Computed values

Within DFT-r2SCAN, hexagonal Eu<sub>2</sub>AgAuSb<sub>2</sub> (P-6m2) is found to have a V/N of 27.0 A^3/atom.
triclinic Ba<sub>3</sub>Sr<sub>6</sub>Pd (P-1) was studied in DFT-r2SCAN, where its V/N equals 54.5 A^3/atom.
Within DFT-HSE06, trigonal CsSb(PO<sub>4</sub>)<sub>2</sub> (P-3) is found to have a V/N of 16.1 A^3/atom. As measured, CsSb(PO4)2 (P-3) has a volume of 15.50 Å³/atom (293 K, diffraction).
hexagonal KBa (P-6m2) was studied in DFT-PBE, where its V/N equals 68.8 A^3/atom.